Computed values

Crystal	Space group	Case	Functional	Remark	Result	expt.
W-Rh compound WRh$_{7}$	Fm$\bar{3}$m, #225	-	DFT (r2SCAN)	-	V/N 14.0 A^3/atom	-
HfZrVS6	R3	-	rev-vdW-DF2	-	ρ$_{calc}$ 4.645 g/cc; mean nearest-neighbour (NN) spacing 2.438 Å; cell length a 6.084 Å; c-axis lattice parameter 17.16 Å; average distance from the S site to its 3 nearest neighbors 2.495 Å	-
Ti-Co-Ag-In compound Ti$_{4}$Co$_{2}$AgIn$_{4}$	P2/m, #10	-2.4% biaxial strain in the (001) plane	DFT-PBEsol	doubtful: the average over energy may be far from the value at the Fermi level itself, and can even change the other way	density of states within about 0.4 eV of the Fermi energy 0.727 states/eV per atom	-
magnesium mercury zinc telluride Mg$_{2}$Hg$_{2}$ZnTe$_{5}$	I$\bar{4}$m2, #119	-	DFT (r2SCAN)	-	cell length a 4.556 Å; c-axis lattice parameter 32.18 Å; ρ$_{calc}$ 5.733 g/cc; mean nearest-neighbour (NN) spacing 2.772 Å; minimum first-shell distance around Te 2.697 Å; longest Te–X distance (X = first-shell neighbor) 2.842 Å	-
C15 ZrFe$_{2}$	-	-	DFT (r2SCAN)	-	density of states within about 0.2 eV of the Fermi energy 0.580 states/eV per atom; spin polarization near the Fermi level 5.80 %; maximum spin magnetic moment on a single atom 2.432 μB	ordered moment 1.56 μB (MgCu2 type, for Fe)
SbS	P$\bar{3}$m1, #164	on the lattice of BiS	rev-vdW-DF2	-	density of states within about 0.4 eV of the Fermi energy 0.156 states/eV per atom	-
Ta4AlPb	I422	-	PET-OMAD-S (machine-learned potential)	-	shear modulus (VRH average) 66.57 GPa; aggregate Young's modulus Y (VRH) 176.1 GPa; C$_{11}$ 247.5 GPa; C$_{12}$ 122.2 GPa; C$_{13}$ 121.5 GPa; C$_{33}$ 267.5 GPa	-
Ta-Mo compound Ta$_{4}$Mo$_{3}$	P6/mmm, #191	-	DFT-PBEsol	-	calculated band gap 0.00 eV	-
magnesium zinc cadmium selenide Mg$_{4}$Zn$_{3}$CdSe$_{8}$	C2, #5	-	r²SCAN0	-	calculated band gap 3.85 eV	-
KCaClBr2	Cmcm	-	DFT (r2SCAN)	-	ΔE$_{f}$ -2.40 eV/atom	-
strontium lead oxide Sr$_{3}$PbO$_{4}$	Pm$\bar{3}$m, #221	on the lattice of Sr3CaO4	MACE-MPA-0 (machine-learned potential)	-	K$_{0}$ 105 GPa	-
gold vanadium oxide Au$_{3}$VO$_{4}$	I$\bar{4}$2m, #121	-	DFT (r2SCAN)	-	calculated band gap 0.00 eV	-
Ta-Ni compound Ta$_{6}$Ni$_{7}$	R$\bar{3}$m, #166	-	EAM (force field)	-	V/N 13.6 A^3/atom	-
ZrPd2In	P4/mmm	-	hybrid DFT (HSE06)	-	calculated band gap 0.00 eV	ZrPd2In (Heusler, Fm-3m): band gap 0 eV (a metal, no gap)
Fe	Fm$\bar{3}$m, #225	spins up-up-down-down	DFT (r2SCAN)	-	net spin moment 0.00 μB/atom	Fe (Im-3m): saturation moment per atom 2.22 μB (bulk)
Cu3AsS4	P-43m	+2% uniaxial strain along [001]	DFT (r2SCAN)	-	V/N 18.3 A^3/atom	unstrained Cu3AsS4 (Pmn21): volume 18.27 Å³/atom (diffraction)
hafnium carbide Hf$_{2}$C$_{3}$	Cmcm, #63	-	DFT-PBEsol	-	V/N 11.0 A^3/atom	-
CaZrO3	P4/mbm	-	DFT-PBEsol	-	shear modulus (VRH average) 93.67 GPa; aggregate Young's modulus Y (VRH) 234.9 GPa; C$_{11}$ 236.3 GPa; C$_{12}$ 108.9 GPa; C$_{13}$ 91.13 GPa	CaZrO3 (Pnma): Young's modulus 180 GPa (ceramic)
Hf-Ru-Al compound Hf$_{2}$RuAl$_{3}$	P6$_{3}$/mmc, #194	-	DFT (r2SCAN)	-	density of states within about 0.4 eV of the Fermi energy 0.675 states/eV per atom	-
Nb-Re-Mo compound Nb$_{4}$ReMo	Cmmm, #65	at 4.5 GPa	r²SCAN-L	-	density of states within about 0.2 eV of the Fermi energy 0.579 states/eV per atom	-
PrMo$_{2}$Si$_{2}$C	P4/mmm, #123	-1.5% biaxial strain in the (001) plane	DFT-PBEsol	-	density of states within about 0.2 eV of the Fermi energy 0.516 states/eV per atom; ΔE vs. the undeformed cell 10.47 meV atom⁻¹; average in-plane stress (tensile positive) -7.129 GPa	-
cobalt nickel phosphide CoNiP	P4/nmm, #129	+1.5% biaxial strain in the (100) plane	SCAN	-	calculated band gap 0.00 eV	-
nickel zinc oxide Ni$_{3}$ZnO$_{7}$	R$\bar{3}$, #148	-1% biaxial strain in the (0001) plane	DD-RSH-CAM	-	calculated smallest direct gap 3.225 eV	-
C$_{3}$H$_{5}$AuClN	P2$_{1}$/m, #11	-	MACE-MPA-0+D3(BJ) (machine-learned potential)	doubtful: it relaxed to a cell whose proportions differ from the given one's by over 8%	V/N 13.6 A^3/atom	-
iron germanide Fe$_{3}$Ge$_{2}$	R$\bar{3}$m, #166	spins parallel	DFT-PBEsol	-	cell length a 4.939 Å; c-axis lattice parameter 18.38 Å; ρ$_{calc}$ 8.028 g/cc; mean nearest-neighbour (NN) spacing 2.436 Å	-
Cd3Zn5Te8	R3m	-	PET-MAD-S 1.6 (machine-learned potential)	-	ΔE$_{f}$ -0.57 eV/atom	-
CuHSe	Ama2	-	DFT-PBEsol	doubtful: the gap is so narrow that the bands may be inverted	hole effective mass (harmonic mean over directions) 0.133 m0	-
Mo-Co compound MoCo$_{7}$	P$\bar{6}$m2, #187	-	v2-sregTM	-	net spin moment 0.91 μB/atom	-
H4MnAs3NS6	R3	-	r²SCAN0	-	net spin moment 0.33 μB/atom	-
Ru8Sn	I4/mmm	-	DFT (r2SCAN)	doubtful: it includes the strain energy of another functional's geometry	ΔE$_{f}$ 0.09 eV/atom	-
zirconium copper germanide ZrCuGe$_{2}$	P4/nmm, #129	-	DFT (r2SCAN)	-	ΔE$_{f}$ -0.51 eV/atom	-
rock-salt NaF	Fm$\bar{3}$m, #225	-	TASK	-	electron effective mass m* 0.62 m0	-